At the WC level, Cd2AsCl (R3m) (remark: without LO-TO splitting) shows an ω_max(Γ) of 211 cm⁻¹. According to GGA-PBEsol, Mn3PtRu2Sb3 (P3m1) has a volumetric mass density of 9.365 g/cm^3, a nearest-neighbor distance averaged over all atoms of 2.587 angstrom, an a-axis lattice constant of 4.258 angstrom, a lattice constant c of 10.47 angstrom and an average of the 8 shortest interatomic distances from the Ru site of 2.593 angstrom. At the GGA-PBE level, rutile TiO2 (-1% uniaxial strain along [001]) (remark: without LO-TO splitting) shows an ω_max(Γ) of 771 cm⁻¹. Experimentally, unstrained TiO2 (rutile, P42/mnm) has a highest zone-centre phonon of 826 cm⁻¹ (B2g, highest Raman-active mode). According to GGA-PBE, Hf9Mn4Fe (P63/mmc) has a maximum site-projected spin moment of 0.430 Bohr magnetons. According to r²SCAN, ordered W0.375Mo0.625N (Pmm2) (Pmm2 order with 44% unlike pairs) has a ΔHf of -0.41 eV per atom. According to GGA-PBEsol, FeB-type LaSi (Pnma) has a V/N of 24.8 Å^3/atom. In the lab, it shows a volume of 25.16 Å³/atom (diffraction). According to SevenNet-l3i5 (machine-learned potential), LaTaO4 (P-4m2) has a ΔHf of -2.91 eV per atom. At the PET-OMat-S (machine-learned potential) level, FeTaO2Se2 (P2/m) (-0.75% uniaxial strain along [001]) shows a V/N of 16.7 Å^3/atom. At the r²SCAN level, In5AlN6 (R3) shows a me* of 0.08 m₀. According to r²SCAN, Hf2ZrNbO8 (P2) has a ΔHf of -3.52 eV per atom. According to DFT-LDA, Sb2TiAlO6 (Pmm2) has a magnetic moment of 0.06 μB/atom. According to PBE+D3(BJ), PtPb2 (I4/mmm) has a θD^el of 105.5 K.